Al1 Ta5 (Cmmm) was studied in SevenNet-l3i5 (machine-learned potential) (remark: doubtful: it relaxed to a cell whose proportions differ from the given one's by over 8%), where its lowest optical phonon frequency at Γ (imaginary shown as negative) equals 42.66 1/cm. Ni1 Sn2 (R3̄m) (on the lattice of AuSn2) was studied in PBEsol+DMFT, where its largest screened d-shell local moment in the paramagnetic phase equals 0.080 μ_B, its maximum short-time (τ = 0) d-shell moment equals 0.987 μ_B and its m*/m_band equals 1.274. Within DFT-HSE06, Co2 Nb1 Si2 (I4/mmm) (+2.4% biaxial strain in the (100) plane) is found to have a lowest optical phonon frequency at Γ (imaginary shown as negative) of 135.5 1/cm. Within DFT-r2SCAN, Ag1 Br6 Fr2 Lu1 (Fm3̄m) (-0.75% uniaxial strain along [110]) is found to have a theoretical bandgap energy of 3.5 eV. Bi1 Br1 Mg1 S2 (C2/m) was studied in DFT (LDA), where its heat of formation equals -1.1 eV atom⁻¹. Ag1 Ir3 Sr2 (R3̄m) was studied in vdW-DF-cx, where its average DOS within approximately ±0.2 eV of the Fermi level equals 1.036 states/eV per atom. Cl1 Li1 O2 (C2/c) was studied in DFT-PBEsol, where its D_calc equals 2.580 g/cm³, its average nearest-neighbor distance ⟨dNN⟩ equals 1.713 Å, its lattice constant a equals 6.008 Å, its b lattice parameter equals 6.148 Å, its cell parameter along the c axis equals 5.940 Å and its β (conventional cell) equals 119.2 degrees. Within DFT-r2SCAN, Ag5 Pd1 (R32) (remark: without LO-TO splitting) is found to have a highest phonon wavenumber at q = 0 (without LO–TO splitting) of 175 1/cm. ZnCdSe2 (P-4m2) was studied in rVV10+SOC, where its mean atomic volume equals 27 Å³/atom. Within DFT-HSE06, strontium monoaluminate (C2) (+0.75% biaxial strain in the (010) plane) is found to have a theoretical lowest direct band-gap energy E_dir of 6.002 eV. In experiments on unstrained SrAl2O4 (P21), the optical gap is 6.5 eV (onset of fundamental absorption in VUV spectra). Within DFT-HSE06, Cu1 Nb2 (P4/nmm) is found to have a mean atomic volume of 16 Å³/atom. Within DFT-r2SCAN, Al3InSe4 (Pm-3m) (+1.6% uniaxial strain along [110], other dimensions held) is found to have a lowest optical phonon frequency at Γ (imaginary shown as negative) of -49.09 1/cm. scandium digermanide (Cmcm) (+2% biaxial strain in the (001) plane, other dimensions held) was studied in DFT-PBEsol, where its average DOS within approximately ±0.2 eV of the Fermi level equals 0.414 states/eV per atom, its strain energy Es equals 8.616 meV atom⁻¹ and its mean in-plane stress σ∥ (positive = tensile) equals 3.633 GPa. Within DFT-PBEsol, Ti1 Zr2 (I4/mmm) (on the lattice of HfZr2) is found to have an average DOS within approximately ±0.2 eV of the Fermi level of 1.817 states/eV per atom, a mean Fermi velocity ⟨vF⟩ of 2.618 10⁵ m/s, an isotropically averaged Drude plasma energy of 4.778 eV, an intraband plasma frequency ωp (E ∥ ab) of 5.108 eV, an intraband plasma energy for polarisation parallel to the c axis of 4.037 eV and a bulk resistivity × MFP, directional mean of 7.238 10⁻¹⁶ Ω m². AlTe (R-3m) (+1.5% biaxial strain in the (0001) plane, other dimensions held) was studied in GW (G₀W₀@PBEsol), where its theoretical bandgap energy equals 1.7 eV. Within DFT-PBEsol, Ca1 O6 Te1 Ti1 (P312) is found to have a heat of formation of -2.3 eV atom⁻¹. Within PET-MAD-S 1.6 (machine-learned potential), C1 Si1 Ti2 (P6₃/mmc) (+0.5% biaxial strain in the (0001) plane) is found to have a mean atomic volume of 13 Å³/atom. Within DFT-PBEsol, chalcopyrite magnesium germanium diphosphide is found to have a lowest optical phonon frequency at Γ (imaginary shown as negative) of 99.18 1/cm. As1 Fe3 Pt3 Sb2 (P6̄) (on the lattice of Fe3Ni3Sb2As) was studied in DFT-HSE06, where its theoretical bandgap energy equals 0.0 eV. Within MS1, Ca1 O6 Pd2 Ra1 (P3m1) is found to have a heat of formation of -1.6 eV atom⁻¹. Within DFT-HSE06, Ga1 I4 Li3 (I4/mmm) is found to have a theoretical bandgap energy of 2.2 eV. thallium(I) astatide (Fm3̄m) was studied in DFT-HSE06, where its theoretical lowest direct band-gap energy E_dir equals 2.292 eV. B2NP (P3m1) was studied in GFN1-xTB (tight binding), where its electron effective mass equals 0.74 m0. Cs1 Ga2 Li1 S4 (I4̄) was studied in DFT (LDA), where its theoretical bandgap energy equals 1.9 eV. As1 In6 P2 Sb3 (C2/m) was studied in DFT-HSE06, where its heat of formation equals 0.0 eV atom⁻¹. Within HSE06+D3(BJ), Pt1 S2 Se2 Sn1 (P3̄m1) (-2% biaxial strain in the (0001) plane) is found to have a theoretical lowest direct band-gap energy E_dir of 2.007 eV, a strain energy Es of 9.236 meV atom⁻¹ and a mean in-plane stress σ∥ (positive = tensile) of -3.580 GPa. Within DFT (LDA), Al3 Ru1 (P4/nmm) is found to have an average DOS within approximately ±0.2 eV of the Fermi level of 0.508 states/eV per atom. Within LDA+SOC, NaLiTe (F-43m) is found to have a hole effective mass (harmonic mean over directions) of 0.477 m0. Co4 Nb1 Sc1 (F4̄3m) (-1% biaxial strain in the (110) plane) was studied in PET-OMat-S (machine-learned potential), where its lowest optical phonon frequency at Γ (imaginary shown as negative) equals 102.6 1/cm. Within DFT (LDA), Sr2NiAuN (P4/mmm) is found to have an average DOS within approximately ±0.2 eV of the Fermi level of 0.460 states/eV per atom. Within DFT (LDA), L12 PtCu₃ (at 3 GPa) is found to have a mean atomic volume of 12 Å³/atom. Ti6In2N (P-3m1) was studied in DFT-PBEsol, where its lowest optical phonon frequency at Γ (imaginary shown as negative) equals 84.51 1/cm.